DFT results

Formula & Symmetry & System & Method & Remark & Result & expt. \\
\hline
germanium dioxide (GeO$_2$) & I$\bar{4}$ & - & LDA & doubtful: it includes the strain energy of another functional's geometry & ΔH$_f$ -1.89 eV/atom & GeO2 (phase not stated): formation enthalpy = -580 kJ/mol (298 K) \\
MnNbPt2 & P4/mmm & - & MS-B86bl & - & ΔH$_f$ -0.64 eV/atom & - \\
InGaP$_2$ & Cmmm & at a pressure of 6 GPa & LDA & - & volume 21.8 Å³ per atom & - \\
Li$_4$HCl$_2$Br & P2/m & - & GGA-PBEsol & - & theoretical smallest direct gap 3.904 eV & - \\
zirconia (ZrO$_2$) & Pnma & - & r2SCAN+D3(BJ)-ATM & - & volume 11.7 Å³ per atom & ZrO2 (P21/c): volume = 11.73 Å³/atom (298 K, diffraction) \\
Ba$_5$SrSe$_2$Te$_4$ & C2/m & - & r²SCAN & - & hole effective mass (harmonic mean over directions) 0.457 m0; maximum phonon frequency at Γ (simulation cell) 128.1 cm^-1; energy of mixing ΔE$_{mix}$ (reference states: Sr$_3$SeTe$_2$ and Ba$_3$SeTe$_2$, both in space group Immm) 7.608 meV atom⁻¹ & - \\
Ca2Zr2PbGeO10 & P1 & - & SevenNet-l3i5 (machine-learned potential) & - & Debye temperature Θ$_D$ from the average sound velocity 408.7 K & - \\
Sc$_2$Zr$_2$Ag & I4/mmm & - & HSE & doubtful: it includes the strain energy of another functional's geometry & ΔH$_f$ -0.07 eV/atom & - \\
Mg$_2$CuAlSe$_4$ & I$\bar{4}$2m & - & PBEsol+D3 & - & ΔH$_f$ -0.88 eV/atom & - \\
Be2Mg2Se3Te & R3m & -1% uniaxial strain along [1-100] & DD-RSH-CAM & - & theoretical energy gap 2.56 eV & - \\
TaW2 & Cmcm & - & r²SCAN & - & lowest q = 0 optical phonon frequency ν$_{opt}$ (minus sign if imaginary) 123.1 cm^-1 & - \\
MgAl$_2$GeO$_6$ & R3 & - & GGA-PBEsol & - & hole effective mass (harmonic mean over directions) 2.069 m0; arithmetic mean of the Voigt and Reuss shear moduli 125.0 GPa; E$_{VRH}$ 313.1 GPa; elastic stiffness constant C$_{11}$ 401.4 GPa; elastic stiffness constant C$_{12}$ 147.3 GPa & - \\
BaCa$_2$O$_3$ & Immm & - & AFQMC & - & cohesive energy per atom 5.280 eV/atom & - \\
Mn$_2$Hg$_2$SeTe$_3$ & P3m1 & - & HSE & not the ground state & volume 32.7 Å³ per atom & - \\
hexagonal WC & P-6m2 & +6.75% shear strain between [0001] and [11-20] & GGA-PBEsol & - & near-Fermi-level density of states (DOS, window half-width ≈ 0.2 eV) 0.160 states/eV per atom; average v$_F$ 5.281 10⁵ m/s; ΔE vs. the undeformed cell 46.70 meV atom⁻¹; shearing stress (τ) 21.26 GPa & - \\
WTe2 & R3m & - & rVV10 & without LO-TO splitting & highest optical phonon frequency at Γ 228 cm^-1 & - \\
VSn & Cmmm & - & rev-vdW-DF2 & - & near-Fermi-level density of states (DOS, window half-width ≈ 0.4 eV) 0.804 states/eV per atom & - \\
In$_2$GaAlP$_3$As & Cm & - & GGA-PBEsol & - & volume 23.3 Å³ per atom & - \\
barium zirconium sulfide (BaZrS$_3$) & C2/m & - & HSEsol & - & theoretical energy gap 0.94 eV & BaZrS3 (Pnma): band gap = 1.78 eV (powder, diffuse reflectance) \\
half-Heusler ErPtBi & - & +2% (001) biaxial strain & r²SCAN & - & total magnetic moment per atom 0.97 μ_B/atom & - \\
TiPtCu$_2$ & P4/mmm & - & LAK & - & near-Fermi-level density of states (DOS, window half-width ≈ 0.2 eV) 1.215 states/eV per atom; average v$_F$ 2.609 10⁵ m/s & - \\
BaAu & R$\bar{3}$m & - & r²SCAN & - & resistivity ρ at 300 K 31.9 μΩ cm & - \\
Zn$_6$SnO$_8$ & Fm$\bar{3}$m & - & PET-OMAD-S (machine-learned potential) & - & lowest q = 0 optical phonon frequency ν$_{opt}$ (minus sign if imaginary) 60.61 cm^-1 & - \\
Y$_2$ScInN$_4$ & P4mm & +2% (001) biaxial strain & PET-MAD-S 1.6 (machine-learned potential) & - & volume 13.8 Å³ per atom & - \\